{"compound": "BeGa2Se4", "space_group": "P-42m", "system": "(001) surface", "method": "HSE06, with the vacuum from r2SCAN+rVV10", "ionisation energy (IE) of the most stable crystal face calculated with HSE06 [eV]": 6.80, "HSE06 electron affinity [eV]": 4.41}
{"compound": "chalcopyrite copper aluminum ditelluride", "system": "(110) facet", "method": "r2SCAN+rVV10", "IP from the functional used for the slab [eV]": 4.99, "χ (same functional as the slab calculation) [eV]": 3.29}
{"compound": "HfN on 14 monolayers of aluminum nitride on GaN at a strain of −1.8% with indium in channel monolayer 4", "method": "DFT-PBEsol", "remark": "planes in order from the GaN", "⟨ΦB⟩ [eV]": 1.33, "smallest buckling of any nitride plane [Å]": 0.58, "2DEG depth [Å]": 7.60, "energy splitting between quantized subbands [eV]": 1.07}
{"compound": "tetragonal SrMo₂As₂", "space_group": "I4/mmm, No. 139", "method": "DFT-r2SCAN", "formation enthalpy [eV atom⁻¹]": -0.57}
{"compound": "CrB-type ZrAl", "system": "(130) facet", "method": "DFT-r2SCAN", "surface formation energy [J m-2]": 1.90}
{"compound": "tetragonal SrWS₄", "space_group": "I4̄2m, No. 121", "method": "r2SCAN+rVV10", "formation enthalpy [eV atom⁻¹]": -1.17}
{"compound": "monoclinic Cs₂Cu₄O₃", "space_group": "C2/m, No. 12", "method": "r2SCAN+rVV10", "theoretical density [g/cm^3]": 4.65, "formation energy ΔEcp relative to the most competing phases [meV/atom]": 65, "cohesive energy of the solid [eV atom⁻¹]": 3.81}
{"compound": "rhombohedral aluminum hydride", "space_group": "R3̄c, No. 167", "expt.": "optical gap = 3.72 eV (powder, UV-vis diffuse reflectance absorption edge)", "method": "DFT-HSE06", "calculated smallest direct band-gap energy Eg,dir [eV]": 3.64}
{"compound": "tetragonal YZrGe", "space_group": "I4/mmm, No. 139", "method": "r2SCAN+rVV10", "formation enthalpy [eV atom⁻¹]": -0.81}
{"compound": "tetragonal BaScSn", "space_group": "I4/mmm, No. 139", "method": "DFT-PBE", "cell volume per atom [Å³ per atom]": 34.6}
{"compound": "Ca2CdN2", "space_group": "I4/mmm", "system": "(001) surface", "method": "RPBE", "RPBE ΔE_ads(*H) [eV]": -0.24}
{"compound": "cubic ReGa₄", "space_group": "Im3̄m, No. 229", "system": "(110) facet, another cut", "method": "DFT-r2SCAN", "surface formation energy [J m-2]": 1.21}
{"compound": "orthorhombic BaNi₂GeSi", "space_group": "Amm2, No. 38", "method": "r2SCAN+rVV10", "cell volume per atom [Å³ per atom]": 19.8}
{"compound": "LaO(OH)", "space_group": "Pnma", "method": "r2SCAN+rVV10", "formation enthalpy [eV atom⁻¹]": -2.79}
{"compound": "orthorhombic V₃CrB₄", "space_group": "Amm2, No. 38", "method": "DFT-r2SCAN", "cell volume per atom [Å³ per atom]": 8.8}
{"compound": "2H-LiNbS₂", "system": "(0001) facet, against: TiO2", "method": "HSE06, with the vacuum from r2SCAN+rVV10", "ionization energy (HSE06) [eV]": 2.10, "HSE06 electron affinity [eV]": 0.85}